First-principles data

1. tetragonal Al<sub>2</sub>PN (space group P-4m2): DFT (PBEsol) volume 14.9 Å³ per atom
2. trigonal MoHfP<sub>2</sub> (space group P-3m1): SevenNet-l3i5 (machine-learned potential) energy of formation -0.90 eV per atom
3. trigonal Li<sub>2</sub>CuCl<sub>3</sub> (space group P-3m1): DFT (PBEsol) static permittivity 20.9
4. hexagonal CdTe: PET-OMat-S (machine-learned potential) (remark: doubtful: it includes the strain energy of another functional's geometry) energy of formation -0.45 eV per atom [experiment: CdTe (F-43m): formation enthalpy = -102.6 kJ/mol (298 K)]
5. rock-salt TiN (space group Fm-3m), at 12 GPa: MEAM (force field) (remark: without LO-TO splitting) top optical phonon 495 cm⁻¹
6. Ga3AlP4 (space group Amm2), at 3 GPa: SevenNet-l3i5 (machine-learned potential) volume 20.1 Å³ per atom
7. B2 CoGa (space group Pm-3m): DFT-LDA density of states within about 0.2 eV of the Fermi level 0.604 states/eV per atom, mean Fermi velocity 2.813 10⁵ m/s
8. Cd2FeClBr5 (space group P3m1): rVV10 lattice constant a 3.923 Å, lattice constant c 18.38 Å, density 4.852 g/cm³, mean distance to the nearest neighbour 2.738 Å, shortest distance from Cl to its first shell of neighbours 2.690 Å, longest distance from Cl to its first shell of neighbours 2.690 Å
9. tetragonal SmZnSi (space group P4/nmm): DFT (PBE) lattice constant a 4.225 Å, lattice constant c 7.065 Å, density 6.419 g/cm³, mean distance to the nearest neighbour 2.773 Å, shortest distance from Si to its first shell of neighbours 2.613 Å, longest distance from Si to its first shell of neighbours 2.613 Å
10. B2 RhAl: DFT (PBE) Poisson's ratio (Hill average) 0.296, longitudinal speed of sound in a polycrystal 6.280 km/s, transverse speed of sound in a polycrystal 3.378 km/s, elastic Debye temperature 470.6 K
11. CsTlP2S6 (space group Imm2): DFT (PBEsol) energy of formation -0.52 eV per atom
12. thortveitite-type Mg<sub>2</sub>As<sub>2</sub>O<sub>7</sub>: DFT (PBE) mean electron mass 0.40 electron masses
13. tetragonal Th<sub>2</sub>Zn (space group I4/mcm): r2SCAN meta-GGA (remark: without LO-TO splitting) top optical phonon 155 cm⁻¹
14. tetragonal Mn<sub>2</sub>Cu<sub>3</sub>Ni<sub>3</sub> (space group P-4m2): DFT-LDA net moment 1.12 μB per atom
15. 3R-MoSe<sub>2</sub>, -2% (0001) biaxial strain: PBE+D3(BJ) (remark: without LO-TO splitting) top optical phonon 351 cm⁻¹ [experiment: MoSe2 (2H, P63/mmc): highest zone-centre phonon = 353 cm⁻¹ (few layers, film, 2 layers, 300 K, confocal Raman)]
16. trigonal ordered NbS<sub>0.5</sub>SeTe<sub>0.5</sub> (space group P3m1), P3m1 ordered phase, 19% dissimilar pairs: MACE-MPA-0 (machine-learned potential) (remark: doubtful: it includes the strain energy of another functional's geometry) energy of formation -0.78 eV per atom